How well do first-principles methods describe Gd2Te4SO14 (P-1)?

### Volume
| source | value | notes |
|---|---|---|
| r2SCAN | 14.76 Å³/atom | calculated |
| experiment | 14.42 Å³/atom | 100 K, diffraction |